DFT results

TaPtSe3Te in Cm, (100) biaxial strain, ε = +1%
functional: rev-vdW-DF2
V/N: 23.6 Å³ per atom

Sc3CoAg2 in Cmmm, -1.2% biaxial strain in the (001) plane
functional: DFT-LDA
V/N: 16.9 Å³ per atom

phenanthrene (C14H10), P = 2 GPa
functional: rVV10
remark: doubtful: the cell isn't fully relaxed
V/N: 8.5 Å³ per atom
measured: C14H10 (P21) at ambient pressure: volume = 10.09 Å³/atom (diffraction)

Rb2Se5 in C2/m
functional: r2SCAN+D3(BJ)
V/N: 30.3 Å³ per atom
measured: Rb2Se5 (P212121): volume = 32.22 Å³/atom (diffraction)

RuCu3Al5 in I-4m2
functional: r2SCAN meta-GGA
V/N: 15.4 Å³ per atom

CuAlSTe in Pmm2
functional: DFT (PBEsol)
remark: doubtful: it relaxed to a cell whose proportions differ from the given one's by over 8%
V/N: 22.2 Å³ per atom

Y2C3N6 in R-3c
functional: PET-OMat-S (machine-learned potential)
V/N: 16.5 Å³ per atom

MgVSe2 in C2/m
functional: r2SCAN meta-GGA
V/N: 19.6 Å³ per atom

MgMnSi in P4/nmm
functional: r2SCAN meta-GGA
remark: doubtful
V/N: 15.8 Å³ per atom

SmZn2Ge2 in I4/mmm
functional: r2SCAN meta-GGA
V/N: 19.4 Å³ per atom

Ba6HfZr3O14 in Amm2
functional: MACE-MPA-0+D3(BJ) (machine-learned potential)
V/N: 16.3 Å³ per atom

Sr2LaFe3O9 in P-3m1
functional: CHGNet 0.3.0 (machine-learned potential)
V/N: 12.1 Å³ per atom

Ag3TeSe4 in Cmmm, +1% [001] uniaxial strain
functional: PET-OMat-S (machine-learned potential)
remark: doubtful: the cells may differ in a second way, such as a distortion that only some of them made, so their differences needn't come from the stated change
V/N: 23.0 Å³ per atom

CuCdGe2As4 in I-4, (001) biaxial strain, ε = +1.2%
functional: r2SCAN meta-GGA
V/N: 23.4 Å³ per atom

K3Ag3SbAs in R3m
functional: r2SCAN meta-GGA
V/N: 29.4 Å³ per atom

GeCSi6 in Cmm2
functional: GFN1-xTB (tight binding)
V/N: 20.4 Å³ per atom